DFT results

L12 HfAl3 (Pm-3m) was studied in DFT-LDA, where its B0 equals 116 GPa.

Within DFT (PBEsol), B2 ScRu (-0.5% (001) biaxial strain) (remark: doubtful: the k-mesh, or the interpolation on it, may be too coarse) is found to have a room-temperature resistivity of 7.8 μΩ-cm.

Within SCAN, trigonal CSi3 (P3m1, #156) is found to have a DOS within ~0.2 eV of EF of 0.166 states/eV per atom and a mean carrier speed at the Fermi energy of 4.769 10⁵ m/s.

When unstrained ZnS (F-43m) is measured, the volume is 19.09 Å³/atom (diffraction). Within MACE-MPA-0 (machine-learned potential), zinc-blende ZnS (F-43m, #216) (-1% (001) biaxial strain) is found to have a volume of 20.1 Å³ per atom.

When AlCu (C2/m) is measured, the band gap is 0 eV (metallic, no gap). Within AM05, rhombohedral AlCu (R-3m, #166) is found to have a calculated band gap Eg of 0.00 eV.

Within r2SCAN meta-GGA, perovskite CsCdF3 is found to have a CBM effective mass of 0.42 m₀.

Within DFT (PBEsol), trigonal Ti2AgAl (P3m1, #156) is found to have a lowest optical phonon frequency at Γ (imaginary shown as negative) of 83.33 cm^-1, a 300 K lattice-scattering resistivity in the basal plane of 60.56 μΩ-cm, a phonon resistivity ρph parallel to c at room temperature of 404.3 μΩ-cm, an electron-phonon coupling strength λ of 0.448 and a 300 K electron mean free path of 2.887 nm.

Within DFT (PBEsol), CaMg2N2 (P-3m1) (-2.4% biaxial strain in the (0001) plane) is found to have a C33 of 176.8 GPa, a C44 of 95.56 GPa, a strain energy Es of 12.55 meV per atom, an average in-plane stress (tensile positive) of -6.605 GPa, a Voigt-Reuss-Hill Poisson ratio ν_VRH of 0.228 and a longitudinal wave speed cL in a polycrystal of 8.664 km/s.

Measurements on CuInTe2 (chalcopyrite, I-42d) at ambient pressure find a Young's modulus of 64 GPa (ultrasound). CuInTe2 (I-42d) (at 3 GPa) was studied in DFT (PBEsol), where its Voigt–Reuss–Hill shear modulus equals 20.62 GPa, its Hill-averaged Young's modulus equals 55.95 GPa, its C11 equals 81.83 GPa, its C12 equals 57.64 GPa and its C13 equals 56.57 GPa.

cubic Li2ZnGe (F-43m, #216) was studied in PET-OMAD-S (machine-learned potential), where its longitudinal wave speed cL in a polycrystal equals 4.583 km/s, its transverse wave speed cT in a polycrystalline solid equals 2.688 km/s and its elastic Debye temperature θD equals 368.1 K.

Experimentally, SiC (4H, P63mc) at ambient pressure has a thermal conductivity of 345 W/(m K) (single crystal, along c, 300 K, semi-insulating). Experimentally, SiC (phase not stated) at ambient pressure has a thermal conductivity of 4.9 W/(cm K) (substrate). Experimentally, SiC (α, P63mc) at ambient pressure has a thermal conductivity of 490 W/(m K) (in the basal plane). Within DFT (PBEsol), trigonal SiC (P3m1, #156) (at p = 7.5 GPa) is found to have a lowest optical phonon frequency at Γ (imaginary shown as negative) of 163.3 cm^-1, an orientation-averaged phonon thermal conductivity at room temperature of 494.6 W/m·K, a κL (⊥ c, 300 K) of 530.4 W/m·K, a lattice thermal conductivity parallel to c (300 K) of 423.1 W/m·K and a Tr(κL)/3 at room temperature with zero isotopic mass variance of 568.3 W/m·K.

When Mg2Pb (Fm-3m) is measured, the volume is 26.38 Å³/atom (293 K, diffraction). Within DFT (PBEsol), cubic Mg2Pb (Fm-3m, #225) is found to have a volume of 26.5 Å³ per atom.